Ba2CuO2Cl (R-3m): theory against experiment

### Lattice constant a
| source | value | notes |
|---|---|---|
| HSE06 | 4.258 Å | calculated |
| PBEsol | 4.232 Å | calculated |
| expt. | 4.264 Å | diffraction |

### Lattice constant c
| source | value | notes |
|---|---|---|
| PBEsol | 28.12 Å | calculated |
| HSE06 | 28.77 Å | calculated |
| expt. | 28.57 Å | X-ray diffraction |

### Volume
| source | value | notes |
|---|---|---|
| PET-OMAD-S (machine-learned potential) | 24.49 Å³/atom | calculated |
| HISS | 24.84 Å³/atom | calculated |
| AM05 | 24.89 Å³/atom | calculated |
| r2SCAN+rVV10 | 24.61 Å³/atom | calculated |
| LDA+U | 23.33 Å³/atom | calculated |
| PET-OMat-S (machine-learned potential) | 25.94 Å³/atom | calculated |
| PET-MAD-S 1.6 (machine-learned potential) | 25.14 Å³/atom | calculated |
| SevenNet-0 (machine-learned potential) | 25.59 Å³/atom | calculated |
| HSE06 | 25.1 Å³/atom | calculated |
| PBE | 25.53 Å³/atom | calculated |
| r²SCAN | 25.04 Å³/atom | calculated |
| PBEsol | 24.23 Å³/atom | calculated |
| r2SCANh | 24.94 Å³/atom | calculated |
| expt. | 24.99 Å³/atom | diffraction |